DFT results

* AgLiSe (Pmn21, No. 31): DFT-LDA atomic volume 18.7 Å^3/atom
* Lu3BiO3 (C2/m): DFT (PBEsol) atomic volume 17.3 Å^3/atom
* Be4Ra2AsP3 (Amm2, No. 38): PET-MAD-S 1.6 (machine-learned potential) atomic volume 19.6 Å^3/atom
* PdSe2 (Pbca), +1% uniaxial strain along [100]: optPBE-vdW atomic volume 21.0 Å^3/atom [expt.: unstrained PdSe2 (Pbca): volume 21.20 Å³/atom (diffraction)]
* Ta2SrK2O7 (I4/mmm, No. 139): MACE-MPA-0 (machine-learned potential) atomic volume 14.9 Å^3/atom [expt.: volume 14.42 Å³/atom (diffraction)]
* ordered GaP0.5As0.5 (P3m1, No. 156): MS-PBEl atomic volume 21.9 Å^3/atom
* ordered AlP0.5As0.5 (P-4m2, No. 115), -1% biaxial strain in the (110) plane: DFT (r2SCAN) atomic volume 21.4 Å^3/atom
* Al2PtRu3Ti2 (P4/mmm, No. 123): r2SCAN+SOC atomic volume 14.1 Å^3/atom
* ordered Si0.5Ge0.5 (P-3m1, No. 164), +0.75% biaxial strain in the (0001) plane: Tersoff (force field) atomic volume 21.5 Å^3/atom
* ordered Si0.1Ge0.9 (I-4m2, No. 119): MACE-MPA-0 (machine-learned potential) atomic volume 23.0 Å^3/atom
* 2H-tungsten telluride, -1.6% uniaxial strain along [0001]: rVV10 atomic volume 26.3 Å^3/atom
* Ge5Si (I-4m2, No. 119), -0.8% biaxial strain in the (001) plane: GFN1-xTB (tight binding) atomic volume 23.7 Å^3/atom
* ZrSn2S3Se3 (P3m1), -0.75% uniaxial strain along [11-20]: HSE06+D3(BJ) atomic volume 22.9 Å^3/atom
* CuBeF4 (P21/c, No. 14): hybrid DFT (HSE06) atomic volume 9.6 Å^3/atom
* HfBi2SrO6 (R3, No. 146): hybrid DFT (HSE06) atomic volume 16.1 Å^3/atom
* Co2YB2 (I4/mmm, No. 139): r2SCAN+rVV10 atomic volume 11.6 Å^3/atom [expt.: volume 11.84 Å³/atom (diffraction)]